Simulation summary

Calculations on the (11-20) surface of Al3Sb2As (P3m1) (6.4 Å film) with PBE yield a computed minimum direct band gap of 0.225 eV.

Calculations on a (001)-oriented surface of MgO (magnesium oxide) (12.6 Å thin film) with r²SCAN yield a mean NN distance of 2.092 angstrom, a film thickness (nucleus to nucleus) of 10.54 angstrom and a minimum interatomic distance of 2.081 angstrom.

Calculations on selenium substituting for tellurium (site 4 of 5) in Zr3STe5 (P3m1, No. 156) (1 out of 20) with PBE+D3(BJ) yield a N(E) within ~0.4 eV of EF of 0.315 states/eV per atom.

Calculations on NbW3 (P4/mmm) with MACE-MPA-0 (machine-learned potential) yield a Hill shear modulus of 126.9 GPa, an aggregate Young's modulus Y (VRH) of 337.3 GPa, a mixing enthalpy (reference states: Nb and W, both in space group Im-3m) of -49.39 meV atom⁻¹, a Poisson's ratio from the Hill-averaged bulk and shear moduli of 0.329, a polycrystalline longitudinal elastic wave velocity vl of 5.546 km/s and a shear sound speed (polycrystalline) of 2.798 km/s.

Calculations on aluminum substituting for boron in LaB6 (lanthanum hexaboride) (Pm-3m, No. 221) (x_Al = 4.17%) with PBE (remark: doubtful) yield a N(E) within ~0.4 eV of EF of 0.127 states/eV per atom.

Calculations on a (010)-oriented surface of iron nickel boride (FeNiB2) (Amm2, No. 38) (5.7 Å thin film) with PBEsol yield a computed band-gap energy of 0.00 eV.

Calculations on KAlGeO4 (P63, No. 173) with PBE yield a hole conductivity effective mass (directional harmonic mean) of 2.377 m_e and a frequency of the highest optical mode at Γ in the computed cell of 971.4 cm-1.

Calculations on a freestanding sheet of orthorhombic palladium disulfide (number of layers: 1) with r²SCAN yield a conduction band minimum below the vacuum level of 4.51 eV.

With LDA, we obtain for a (11-20) film of InGaN2 (about 8 Å thick (on the ordered crystal's own axes)) a lattice parameter a of 5.449 angstrom, a unit cell dimension b of 5.748 angstrom, a mean NN distance of 1.938 angstrom and a distance between the outermost atomic planes of 6.959 angstrom.

With PBEsol+D3, we obtain for ordered InSe0.5S0.5 (Pmn21, No. 31) an electron effective mass m* of 0.22 m_e.

Calculations on tungsten ruthenium oxide (WRu3O8) (R-3, No. 148) with PBE yield a N(E) within ~0.4 eV of EF of 0.620 states/eV per atom.

With PBE, we obtain for Ga3NAs2 (11-20) (P3m1, No. 156) (3.7 Å thin film) a conduction band minimum below the vacuum level of 3.19 eV.

Calculations on a neutral oxygen-site vacancy (next to 3 Al and 1 Zn) in ordered Mg0.5Zn0.5Al2O4 (F-43m, No. 216) (supercell size: 28 atoms, reference: pure elements) with SevenNet-l3i5 (machine-learned potential) yield a defect formation enthalpy ΔHf of 6.24 eV.

Calculations on L10 PdAu (P4/mmm, No. 123) with PBE+SOC yield a computed band-gap energy of 0.00 eV.

Calculations on a freestanding sheet of ordered SnS1.4Se0.6 (Cm, No. 8) (2-layer slab) with PBE+D3(BJ) yield a mean NN distance of 2.607 angstrom, a distance between the outermost atomic planes of 9.243 angstrom and an average interlayer distance d of 5.899 angstrom.

With rev-vdW-DF2, we obtain for a freestanding sheet of PbGeCTe (P3m1, No. 156) (3-layer slab) a mean NN distance of 2.294 angstrom, a distance between the outermost atomic planes of 24.01 angstrom and an average interlayer distance d of 9.142 angstrom.

Calculations on ordered Mg0.5Cd0.25Zn0.25O (P4/mmm, No. 123) with PBE+U (remark: doubtful: the gap is so narrow that the bands may be inverted) yield an electron effective mass m* of 0.20 m_e.

With PBEsol, we obtain for B20 cobalt monosilicide (001) (P213, No. 198) (11.0 Å thin film) a vacuum work function of 4.62 eV. Experimentally, CoSi (P213) has a work function of 4.87 eV (polycrystal).

Calculations on the (010) surface of Ti2N2O (Cmc21) (12.1 Å film) with PBEsol+U yield a conduction band minimum below the vacuum level of 2.10 eV.

With PBE+U, we obtain for ordered ZnSe0.75S0.25 (P-43m, No. 215) (remark: doubtful: it includes the strain energy of another functional's geometry) an energy relative to the composition-weighted average of ZnSe and ZnS in their F-43m forms of 6.893 meV atom⁻¹.

Calculations on chlorine substituting for sulfur in MoSSe (R3m, No. 160) (-3% biaxial strain in the (0001) plane (indexed on the ordered cell), 6.25% Cl doping) with r2SCAN+D3(BJ) yield a computed widest band gap in the vicinity of the Fermi level of 1.099 eV and a computed HOMO-LUMO energy gap ΔEHL of 0.000 eV. Measurements on MoSSe (P3m1) find a band gap of 1.96 eV (film, 1 layer, 13 K, scanning tunnelling spectroscopy).

Calculations on intermetallic TiCo2Al (110) (P4/mmm, No. 123) (6.2 Å thin film) with PBEsol yield a mean NN distance of 2.432 angstrom, a film thickness (nucleus to nucleus) of 4.321 angstrom and a minimum interatomic distance of 2.353 angstrom.

With PBEsol, we obtain for Pb6S5Se (10-10) (P-3m1, No. 164) (11.1 Å thin film) a conduction band minimum below the vacuum level of 4.12 eV.

Calculations on zinc-blende Sn0.5Ge0.5 with PBE yield a lattice parameter a of 6.206 angstrom, a mass density of 5.318 g cm⁻³, a mean NN distance of 2.687 angstrom and an average distance from Ge to its 4 nearest neighbors of 2.687 angstrom.